DFT results

Q: What does r²SCAN give for delafossite EuCuO$_{2}$?
A: The volume is 16.4 Å³/atom.
In the lab, it shows a volume of 16.23 Å³/atom (diffraction).

Q: What does PBE give for CaMn$_{2}$Si$_{2}$ in I4/mmm?
A: The volume is 16.2 Å³/atom.